DFT results

PaP2 (P4/nmm), Y substituting for Pa, 1 in 8 by r²SCAN (remark: doubtful) => DOS within ~0.4 eV of E_F 0.583 states/eV per atom
IrRuHfSc (Imm2) by PBEsol => bulk modulus B 199 GPa
Au5MgSr (I-4m2), (100) facet, 14.3 Å thick by PBEsol => DOS within ~0.2 eV of E_F 0.284 states/eV per atom
InMgCa (P4/nmm), Zn(Mg) center, substitution level 1/16 by r²SCAN => lattice constant a 4.516 Å, c lattice constant 8.156 Å, average of the 8 shortest interatomic distances from the doping site 3.039 Å, per-atom volume change ΔV/V_0 -0.761 %
ordered CdS0.2Se0.6Te0.2 (Cm), neutral V(Se) center (site 2 of 3), 30-atom cell, μ_i = μ_i(pure element) by PBEsol => formation energy 2.70 eV
VZrB4 (P6/mmm), Nb(Zr) center, substitution level 1/4 by PBEsol => DOS within ~0.4 eV of E_F 0.359 states/eV per atom
GaSnBi, (110) film, about 12 Å thick, with Zn for the outermost Ga by PBEsol => average nearest-neighbour interatomic distance 2.958 Å, vertical distance between the top and bottom atoms 9.605 Å, separation between a replacement atom and the closest atom in the rest of the thin film 2.854 Å
ordered Ga0.2Al0.8P0.2Sb0.8 (Imm2), (100) facet, 6.4 Å thick by HISS => E_vac − E_VBM 5.66 eV
ReMoTaS6, neutral Mo(S) center (next to 1 Re and 2 Ta) in a sheet, supercell of 27 atoms by LDA => net μ_spin per cell 2 Bohr magnetons, max. atomic spin moment m_s 1.483 Bohr magnetons
Co3Mn2Ge (P-3m1), Ga(Ge) center, substitution level 1/6 by HSE06 (remark: doubtful: it includes the strain energy of another functional's geometry) => substitutional energy 0.35 eV
SnPd6Te2 (P-62m), (10-10) facet, 19.3 Å thick by HSE06 => work function 4.61 eV
Ti3Pt (Pm-3n), Be substituting for Pt, 1 in 8 by SevenNet-0 (machine-learned potential) => substitutional energy 2.59 eV
GaMnGe (I4/mmm), (100) facet, 7.8 Å thick by PBEsol => magnetization M 0.82 μB/atom
BaCaTe4 (P4/nbm) by LDA (remark: doubtful: the gap is so narrow that the bands may be crossed or inverted) => calculated band gap 0.14 eV
α-Pt2Si by r²SCAN => DOS within ~0.4 eV of E_F 0.254 states/eV per atom
RuKO3 (P2_1/c), (010) facet, 8.2 Å thick by PBEsol => electron affinity χ 4.07 eV
ordered Al0.5Ga0.5 (Amm2), Cd(Al) center (next to 8 Al and 2 Ga), substitution level 1/15 by r²SCAN => DOS within ~0.4 eV of E_F 0.350 states/eV per atom
AgPd2RhSc4 (R-3m), (10-10) facet, 6.7 Å thick by r²SCAN+D3(BJ) => work function 3.36 eV
Bi2ScS4Cl (C2/m), (010) facet, 7.8 Å thick by HSE06 => electron affinity χ 4.27 eV
PtTiS3Te (P3m1), As(S) center (site 3 of 3), As doping level: 16.7% by rev-vdW-DF2 => DOS within ~0.4 eV of E_F 0.514 states/eV per atom
Sc2Ir3Zn (P-3m1) by PET-OMat-S (machine-learned potential) => formation energy per atom -0.75 eV per atom
NaC (Immm) by r²SCAN => volume 17.6 Å³/atom [experiment: volume 18.05 Å³/atom (diffraction)]
Bi4Y5Se (I4/m), (110) facet, 13.7 Å thick by r²SCAN => work function 3.68 eV
Zn5Cu4Ag (P4/mmm), (110) facet, 4.0 Å thick by HSE06 => calculated band gap 0.00 eV
In2Cu4MnTi (P4/mmm), Hf(Ti) center, substitution level 1/4 by r²SCAN => substitutional energy -0.08 eV
Ti5Si3O (P63/mcm), neutral O vacancy, 36-atom cell by PBEsol+DMFT => maximum PM-phase persistent d-shell moment 0.189 Bohr magnetons, max. d-shell μ_inst 1.651 Bohr magnetons
Ag3IrSc4 (R-3m), neutral V(Sc) center (next to 5 Ag, 3 Ir and 6 Sc), 32-atom cell, μ_i = μ_i(pure element) by optB88-vdW (remark: doubtful: it includes the strain energy of another functional's geometry) => formation energy 2.39 eV
Ru3Nb (I4/mmm), (100) facet, 7.7 Å thick by HSE06 => calculated band gap 0.00 eV [experiment: bulk Ru3Nb (phase not stated): band gap 0 eV (a metal, no gap)]
GaPt2YSi (P4/nmm), (100) facet, 8.3 Å thick by PET-OMAD-S (machine-learned potential) => surface formation energy 1.31 J m-2
SnTaTi, (001) slab, ~7 Å thick, outermost Sn replaced by Sb by HISS => calculated band gap 0.00 eV
ZnCuMg4 (I422), (100) facet, 13.1 Å thick by r²SCAN+D3(BJ) => DOS within ~0.2 eV of E_F 0.405 states/eV per atom
CeFeGe3 (Fmm2) by LDA => volume 17.1 Å³/atom